PBEsol gives ordered In₀.₅Al₀.₅Te (space group I4/mcm) a V/N of 28.9 Å3/atom.
PBEsol predicts that ordered Sn₀.₅Si₀.₅O₂ (space group Cmmm) ((010) biaxial strain, ε = +1%) has a V/N of 10.1 Å3/atom.
optPBE-vdW gives Hg3Se2Te (space group P3m1) a V/N of 33.3 Å3/atom.
PET-OMat-S (machine-learned potential) predicts that IrGaS (space group Pmn21) has a V/N of 16.7 Å3/atom.
In the lab, ZnS (8-layer polytype, P63mc) shows a volume of 19.71 Å³/atom (diffraction). LDA gives ZnS (space group P3m1) a V/N of 18.7 Å3/atom.
r2SCAN0 gives calcium peroxide (space group Cmcm) a V/N of 13.9 Å3/atom.
PBEsol gives Hg₂Cd₂SeSTe₂ (space group Pm) a V/N of 30.4 Å3/atom.
Experimentally, unstrained VSe (P63/mmc) has a volume of 16.59 Å³/atom (diffraction). MACE-MPA-0 (machine-learned potential) predicts that vanadium monoselenide (space group P6₃/mmc) ((0001) biaxial strain, ε = -0.8%) (remark: not the ground state) has a V/N of 17.8 Å3/atom.
r²SCAN gives Rb₂I₂BrCl (space group Cm) ((1+1) SL) a V/N of 43.8 Å3/atom.
r²SCAN predicts that MgBa₄Te₅ (space group R3̄m) has a V/N of 40.1 Å3/atom.
r²SCAN gives In₄CdZn₃Mg₄ (space group P4̄3m) a V/N of 22.4 Å3/atom.
HSE06+D3(BJ) gives PSI (space group C2/m) a V/N of 23.9 Å3/atom.
PET-MAD-S 1.6+D3(BJ) (machine-learned potential) gives Ge3S5Se (space group Cm) a V/N of 20.1 Å3/atom.
vdW-DF3-opt2 predicts that BaNaAs (space group P4/nmm) has a V/N of 29.7 Å3/atom.
PET-OMat-S (machine-learned potential) predicts that VNb₂C₃ (space group P4/mmm) has a V/N of 10.7 Å3/atom.
SCAN+rVV10 predicts that ordered GaP₀.₅Sb₀.₅ (space group I4̄2d) has a V/N of 23.9 Å3/atom.
PET-OMat-S (machine-learned potential) predicts that PbHgSe₂ (space group P4̄m2) has a V/N of 35.7 Å3/atom.
r²SCAN gives RuTa₂N (space group P6̄m2) a V/N of 13.5 Å3/atom.
PBEsol gives PtLaSi (space group I4₁md) ((001) biaxial strain, ε = -0.5%) a V/N of 21.5 Å3/atom.
PBEsol predicts that RhKTe₂ (space group P3̄m1) has a V/N of 27.6 Å3/atom.
In the lab, Ga2Se3 (Cc) shows a volume of 24.56 Å³/atom (diffraction). r2SCAN+rVV10 gives gallium(III) selenide (space group Pnma) a V/N of 25.9 Å3/atom.
When NbCo2 (Fd-3m) is measured, the volume is 12.95 Å³/atom (diffraction). PBEsol predicts that C15 NbCo2 (space group Fd-3m) has a V/N of 12.2 Å3/atom.
PET-OMAD-S (machine-learned potential) predicts that HgCd₂Se₃ (space group Cmc2₁) has a V/N of 28.4 Å3/atom.
Experiment gives CrB4 (Immm) a volume of 7.45 Å³/atom (diffraction). vdW-DF3-opt1 gives CrB4 (space group Immm) a V/N of 7.4 Å3/atom.
PBEsol gives Ir2TiGa (space group Fm-3m) a V/N of 14.2 Å3/atom.
HSE06 predicts that PbNb₂C (space group P6₃/mmc) has a V/N of 16.3 Å3/atom.
When unstrained GaN (P63mc) is measured, the volume is 11.52 Å³/atom (diffraction). r²SCAN gives zinc-blende gallium nitride (space group F4̄3m) ((001) biaxial strain, ε = -1.6%) a V/N of 11.3 Å3/atom.
r2SCAN+D3(BJ) gives BTe (space group R3̄m) a V/N of 20.7 Å3/atom.
r²SCAN gives RhAuMg₂ (space group Fm3̄m) a V/N of 15.8 Å3/atom.
HSE06 gives SnZnAuTi (space group Pmmm) a V/N of 17.5 Å3/atom.
PBEsol predicts that ordered Al₀.₂₅In₀.₇₅P (space group Pm3̄m) has a V/N of 19.4 Å3/atom.
PBEsol predicts that In₂AgSrGe (space group I4mm) has a V/N of 24.2 Å3/atom.